K5SnSb3 (P21/c): theory against experiment

Volume: calculated: r2SCAN+rVV10 37.61 Å³/atom | measured: 37.59 Å³/atom (diffraction)